1. S2Y(001) surface (P21/c), 3.9 Å slab: LDA IP 6.45 eV
2. Zr3MoC2N2 (Cm), (010) surface, 6.4 Å film: PBEsol density of states within about 0.2 eV of the Fermi energy 0.400 states/eV per atom
3. ReTe2, neutral Te vacancy (V_Te) (site 2 of 4) in a sheet, calculated in a cell of 36 atoms: r²SCAN (remark: doubtful) conduction band minimum below the vacuum level 4.08 eV
4. Ga3MgPt4Sr2 (P-4m2), neutral Ga vacancy (V_Ga) (8-fold site), 40-atom cell, chemical potentials of the pure elements: r²SCAN+SOC (remark: doubtful: it includes the strain energy of another functional's geometry) formation energy 1.94 eV
5. hexagonal Sb2Te: rVV10 density of states within about 0.4 eV of the Fermi energy 0.167 states/eV per atom
6. Nb2SnO6 (C2/c): PBEsol0+SOC computed bandgap 3.22 eV [measured: band gap 2.3 eV]
7. hexagonal B2Nb, Y-on-Nb substitution (Y_Nb), 6.25% Y-doped: PBEsol density of states within about 0.4 eV of the Fermi energy 0.311 states/eV per atom
8. Ca2Ge2P2Pd3Rh (C2): BEEF-vdW density of states within about 0.4 eV of the Fermi energy 0.547 states/eV per atom, ΔH_mix relative to CaRh2GeP (I4mm) and CaPd2GeP (I4mm) 19.82 meV atom⁻¹